Computed values

Task: estimate the GGA-PBEsol result for perovskite lanthanum indium oxide.
Answer: calculated density 7.192 g/cm^3, nearest-neighbor distance averaged over all atoms 2.206 angstrom, a 5.946 angstrom, unit-cell parameter b 8.219 angstrom, unit cell dimension c 5.701 angstrom and minimum pair distance r_min around In sites 2.162 angstrom
Experimentally, LaInO3 (Pnma) has a = 5.941, b = 8.219, c = 5.725 Å (orthorhombic perovskite, single crystal, Pnma setting, on the paper's own axes).

Q: What does GGA-PBE give for WHfNa2O6 (C2) (remark: doubtful)?
A: The average electron effective mass is 3.14 mₑ.

Q: What does PBE+U give for EuOs2Ga10 (Cmcm)?
A: The a is 9.510 angstrom, the unit-cell parameter b is 10.13 angstrom and the unit cell dimension c is 9.359 angstrom.

Q: What does GGA-PBEsol give for NbZrPb2O6 (P4/mmm) (+3% strain applied along the [110] axis)?
A: The near-Fermi-level density of states (DOS, window half-width ≈ 0.2 eV) is 0.333 states/eV per atom and the uniaxial tensile stress (negative in compression) is 4.190 GPa.

Task: estimate the GGA-PBE result for RuTiSr2O6 (I4/m) (+2.4% biaxial strain parallel to (001), zero out-of-plane strain).
Answer: nearest-neighbor distance averaged over all atoms 2.139 angstrom, minimum distance from O to its nearest neighbors 1.960 angstrom and distance from O to its farthest first-shell neighbor 2.024 angstrom

Task: estimate the GGA-PBEsol result for GaCaLi (P-6m2) (biaxial ε∥ = -2.4%, (0001) plane).
Answer: average volume per atom 21.8 Å³/atom

Q: What does HSE03 give for anatase-type zirconium(IV) oxide (I41/amd)?
A: The calculated band gap is 5.32 eV.
In experiments on ZrO2 (phase not stated), the band gap is 5.8 eV.

Q: What does LDA give for Cu10HfSr (P6/mmm) (biaxial ε∥ = +1.5%, (10-10) plane)?
A: The ΔE vs. the undeformed cell is 3.544 meV/atom and the average in-plane normal stress (+ tensile, − compressive) is 2.644 GPa.

Q: What does PET-OMat-S (machine-learned potential) give for Ti4V2CN (P-3m1)?
A: The softest optical mode frequency at q = 0 (negative if unstable) is 45.13 cm^-1.

Q: What does GGA-PBE give for Ni3CoSi4 (R3)?
A: The average volume per atom is 11.3 Å³/atom.

Q: What does r²SCAN give for an isolated sheet of ordered Hf0.5Zr0.5Se2?
A: The nearest-neighbor distance averaged over all atoms is 2.675 angstrom, the separation of the outermost nuclei along the surface normal is 3.117 angstrom, the a is 3.789 angstrom, the unit-cell parameter b is 6.564 angstrom and the mean Se-site bond distance (CN = 3) is 2.684 angstrom.

Q: What does SevenNet-l3i5 (machine-learned potential) give for cubic barium metatitanate (-2.4% strain applied along the [110] axis)?
A: The average volume per atom is 13.0 Å³/atom.
Measurements on unstrained BaTiO3 (Pm-3m) find a volume of 13.14 Å³/atom (298 K, diffraction).

Task: estimate the r²SCAN result for Ge2Si3 (Imm2) (-0.5% uniaxial strain along [001]).
Answer: distance from Si to its farthest first-shell neighbor 2.398 angstrom and ⟨ε⊥⟩ 0.128 %

Q: What does r²SCAN give for ordered Na0.5Li0.5AuGe (Imm2)?
A: The near-Fermi-level density of states (DOS, window half-width ≈ 0.2 eV) is 0.255 states/eV per atom.

Q: What does GGA-PBE give for ordered HfGe0.5Si0.5O4 (P3m1) (remark: doubtful: it includes the strain energy of another functional's geometry)?
A: The ΔHf is -2.69 eV atom⁻¹.

Q: What does r²SCAN+rVV10 give for Pt2Co2SiPd3 (Pm)?
A: The total magnetic moment per atom is 0.59 μB per atom.